Computed values

CuTe2 in No. 164 by r2SCAN+D4 → volume per atom 23 Å³ per atom
LiIn2AsTeSe in P-4m2 by r2SCAN+rVV10 → volume per atom 29 Å³ per atom
AgCuSe in Cmcm by DFT (r2SCAN) → volume per atom 20 Å³ per atom; vs observed: AgCuSe (Pmmn): volume = 17.57 Å³/atom (diffraction)
Ti10Ga3PbSnC6 in No. 156 by DFT-PBEsol → volume per atom 14 Å³ per atom